Calculations on Sn₅S₆ (space group C2/m, #12) with PBEsol yield an atomic volume of 24.8 Å³/atom. Calculations on an isolated sheet of MoVTe₄ (space group Cm, #8) (2-layer-thick film) with r²SCAN+D3(BJ) yield a density of states N(E) averaged over approximately EF ± 0.2 eV of 0.477 states/eV per atom. Calculations on P(S) in Cu₂ZnSnSSe₃ (space group P1, #1) (site fraction 1/4) with PBEsol yield a substitution energy of 1.04 eV. With PBEsol, we obtain for Sn(Al) (next to 8 Al and 4 Rh) in Rh₂Al₅ (space group P6₃/mmc, #194) (site fraction 1/20) a substitution energy of 1.23 eV. In the lab, ZrS2 (P-3m1) shows an ionisation energy of 6.9 eV (single crystal, (001) face, photoemission threshold). With PBEsol, we obtain for ZrS₂ (100) (space group P2₁/m, #11) (14.4 Å thin film) a VBM depth below vacuum of 5.95 eV. Calculations on Te(Se) (site 1 of 3) in Cu₃SbSe₄ (space group Pmn2₁, #31) (site fraction 1/16) with MS-B86bl yield a density of states N(E) averaged over approximately EF ± 0.4 eV of 0.358 states/eV per atom. With HSE06, we obtain for neutral Vac(Hf) in HfZrAg (space group P4/nmm, #129) (24-site supercell, all Δμ = 0 relative to the elemental phases) (remark: doubtful: it includes the strain energy of another functional's geometry) an E_form of 2.75 eV. Calculations on D019 WIr₃ (101̄0) (19.0 Å thin film) with HISS yield a calculated bandgap of 0.00 eV. Calculations on GaAlBAs₃ (100) (space group Imm2, #44) (5.6 Å thin film) with HISS (remark: doubtful: the run may have ended in a false, metastable or unconverged electronic or spin state) yield a work function Φ of 5.28 eV. With HSE06, we obtain for Ge(Co) in a sheet of CoAlCl₆ (site fraction 1/4) (remark: doubtful: the cells may be in different spin or electronic states, so their differences needn't come from the stated change) a calculated widest gap in the density of states around EF of 0.821 eV, a calculated HOMO-LUMO gap of 0.821 eV, a net spin magnetization integrated over the cell of 11 μ_B and a largest local spin magnetic moment μ_spin of 3.065 μ_B. With HSEsol, we obtain for Cr(V) in VP₂O₇ (space group P2₁, #4) (site fraction 1/4) (remark: doubtful) a calculated widest gap in the density of states around EF of 1.882 eV. With LDA, we obtain for MgY₂Te₄ (space group C2/m, #12) a calculated minimum direct band gap of 0.980 eV. Calculations on Ti₂Co₃Ir₃ (space group R3̄m, #166) with LDA (VWN) yield a density of states N(E) averaged over approximately EF ± 0.4 eV of 1.152 states/eV per atom. With PBEsol, we obtain for Pb(Ga) (site 2 of 2) in hexagonal Ga₂S₃ (site fraction 1/12) a net spin magnetization integrated over the cell of 1 μ_B and a largest local spin magnetic moment μ_spin of 0.258 μ_B. Calculations on the (11-20) surface of Ti2SnN (space group P63/mmc) (6.3 Å film) with r²SCAN+SOC yield a calculated bandgap of 0.00 eV. Calculations on Mo(Sb) (3-fold site) in Sb₂AsS₂ (space group C2/m, #12) (site fraction 1/12) with HSE06 yield a calculated widest gap in the density of states around EF of 0.587 eV, a calculated HOMO-LUMO gap of 0.587 eV, a net spin magnetization integrated over the cell of 3 μ_B and a largest local spin magnetic moment μ_spin of 2.441 μ_B. With HSE06, we obtain for Co₅Ga₄Al (101) (space group P4/mmm, #123) (5.6 Å thin film) a total magnetic moment per atom of 0.68 Bohr magnetons per atom. Calculations on TiIrPdCu (110) (space group F4̄3m, #216) (10.7 Å thin film) with SevenNet-l3i5 (machine-learned potential) yield a surface energy γ of 1.35 J/m². With vdW-DF2, we obtain for Sb(P) (8-fold site) in MgY₂Rh₄P₃ (space group C222, #21) (site fraction 1/9) (remark: doubtful: it includes the strain energy of another functional's geometry) a substitution energy of 0.69 eV. With PBEsol, we obtain for a (112̄0)-cut slab of KZnP (about 10 Å thick, orientation given in the ordered crystal's axes, with rubidium in place of the outermost potassium) a VBM depth below vacuum of 3.41 eV. With PBEsol, we obtain for neutral Vac(As) (site 1 of 2) in B₄PAs₂Sb (space group R3m, #160) (periodic cell with 32 atoms) a net spin magnetization integrated over the cell of 1 μ_B. With r2SCAN, we obtain for Sc₄Pt₂AgZn (112̄0) (space group R3̄m, #166) (4.7 Å thin film) a work function Φ of 3.58 eV. With PBEsol, we obtain for Zn(In) in Zr₄InN₂ (space group Cmcm, #63) (site fraction 1/4) (remark: doubtful: it relaxed to a cell whose proportions differ from the given one's by over 8%) a density of states N(E) averaged over approximately EF ± 0.4 eV of 0.390 states/eV per atom. With vdW-DF-cx, we obtain for the (101) surface of Hf2Au2In (space group P42/mnm) (10.2 Å film) a density of states N(E) averaged over approximately EF ± 0.2 eV of 0.611 states/eV per atom.